How well do first-principles methods describe C4H14F4N2Si (P21/c)?

### Volume
| source | value | notes |
|---|---|---|
| r2SCAN+rVV10 | 7.84 Å³/atom | calculated |
| expt. | 8.40 Å³/atom | 150 K, diffraction |